Within GGA-PBEsol, RuTaN in P4/nmm (remark: without LO-TO splitting) is found to have a top optical phonon of 580 cm-1.
B4AlNP4 in R3m was studied in PET-OMat-S (machine-learned potential) (remark: without LO-TO splitting), where its top optical phonon equals 876 cm-1.
SiTi in Fm-3m (biaxial ε∥ = -0.5%, (001) plane) was studied in GGA-PBE (remark: without LO-TO splitting), where its top optical phonon equals 403 cm-1.
ordered HgS0.5Te0.5 in P3m1 (in the Cd2STe lattice) was studied in GGA-PBEsol (remark: without LO-TO splitting), where its top optical phonon equals 245 cm-1.
Mo2VSc in P2/m (biaxial ε∥ = -1.5%, (010) plane) was studied in PET-MAD-S 1.6 (machine-learned potential) (remark: without LO-TO splitting), where its top optical phonon equals 315 cm-1.
ordered Sn0.25Si0.75 in P3m1 was studied in GFN1-xTB (tight binding) (remark: without LO-TO splitting), where its top optical phonon equals 448 cm-1.
MoW2NbSe8 in P-6m2 was studied in GFN1-xTB (tight binding) (remark: without LO-TO splitting), where its top optical phonon equals 304 cm-1.
Within LDA, B2NAs in P-6m2 (remark: without LO-TO splitting) is found to have a top optical phonon of 1218 cm-1.
Within MACE-MPA-0 (machine-learned potential), Ti2SnPb3O9 in P4/mmm (remark: without LO-TO splitting) is found to have a top optical phonon of 743 cm-1.
ordered CsI0.5Br0.5 in Fm-3m was studied in r²SCAN (remark: without LO-TO splitting), where its top optical phonon equals 70 cm-1.
wurtzite AlSb ([11-20], [0001] shear strain component = +4.5%) was studied in GGA-PBE (remark: without LO-TO splitting), where its top optical phonon equals 310 cm-1. Experiment gives unstrained AlSb (F-43m) a highest zone-centre phonon of 319 cm⁻¹ (infrared reststrahlen reflectivity).
Within optB88-vdW, ordered W0.5Mo0.5Se2 in P-6m2 (remark: without LO-TO splitting) is found to have a top optical phonon of 334 cm-1.